Calculated properties

1. Cs2PdTe2 (Immm): PBEsol formation enthalpy -0.8 eV atom⁻¹
2. MgTiCu2Ga2 (#164), in the unit cell of MgScCu2Ga2: r2SCAN resistivity ρ at 300 K 16 μΩ-cm
3. Sn4S5Se3 (#6): r2SCAN+D3(BJ) formation enthalpy -0.5 eV atom⁻¹
4. InS (#58), under biaxial strain of -1.5% in the (010) plane: r2SCAN unit-cell parameter a 4.637 Å, cell parameter along the b axis 10.71 Å, unit-cell edge length c 3.904 Å, crystallographic density D_x 5.030 g/cm^3, mean nearest-neighbour distance 2.529 Å, shortest S nearest-neighbour distance 2.529 Å; vs measured: InS (Pnnm): a = 4.443, b = 10.642, c = 3.94 Å (diffraction, on the paper's own axes); unstrained InS (Pnnm): density = 5.18 g/cm³